DFT results

crystal; space group; system; functional; remark; result; measured
PbBiVO5(110) surface; C2/m, #12; -; r2SCAN+rVV10; -; "semilocal ionization energy 5.67 eV; semilocal electron affinity χ = E_vac − EC 3.03 eV"; -
LaAgPb; P-62m, #189; -; r2SCAN; -; cell volume per atom 27.6 Å³ per atom; -
CsRu2P2(001) surface; I4/mmm, #139; -; r2SCAN+rVV10; -; vacuum work function 0.84 eV; -
H|Si6|H at −2.8% strain with 8×10¹² holes per cm²; -; -; our DFT code (LDA, charged gate); -; Stark shift of Eg -69 meV; -
aluminum-doped 4H-SiC with a doping concentration of 10^20.5 cm⁻³, grown at 1725 °C, an anion share of 0.9 and a hydrogen pressure of 10^−1 bar; -; -; VASP (PBEsol with hybrid band edges); hydrogen from H2 or its compound with the anion, whichever gives it the lower chemical potential; "base-10 logarithm of the hole concentration per cm³ 17.65; acceptor transition level relative to the VBM 0.354 eV; chemical potential excess over saturation 0.520 eV"; -
CdUO4; R-3m, #166; element: O, temperature: 1200, vacancies: 2; PET-OMat corrected by r2SCAN, by classical dynamics; the mean slope of a curved Arrhenius plot; Arrhenius barrier E_act for O diffusion at a vacancy fraction of 2% on O sites, by MD with a DFT-corrected force field 0.58 eV; -
Ir5Ga; P63/mcm, #193; -; r2SCAN; -; cell volume per atom 14.2 Å³ per atom; -
CsRh2Se2; I4/mmm, #139; -; PBE; -; "crystal density 6.67 g/cc; E_compound − E_competing phases 59 meV per atom; cohesive energy Ec 3.96 eV/atom; N(EF) 1.00 per eV per atom"; -
Ba2Cu2ThTe5; Cm, #8; -; r2SCAN+rVV10; -; "crystal density 6.92 g/cc; cohesive energy Ec 4.39 eV/atom"; -
LaCoO3; R-3c; -; r2SCAN; -; cell volume per atom 11.0 Å³ per atom; LaCoO3 (Pm-3m): volume = 11.15 Å³/atom (diffraction)
GaAs: GaAs with 1 Te added and 3 As removed, in charge state −1, structure 4289bb; -; -; our DFT code (PBEsol); -; ΔE vs. initial structure -0.34 eV; -
Li2TiTeO6; R-3, #148; -; r2SCAN; -; "crystal density 4.42 g/cc; cohesive energy Ec 4.88 eV/atom"; -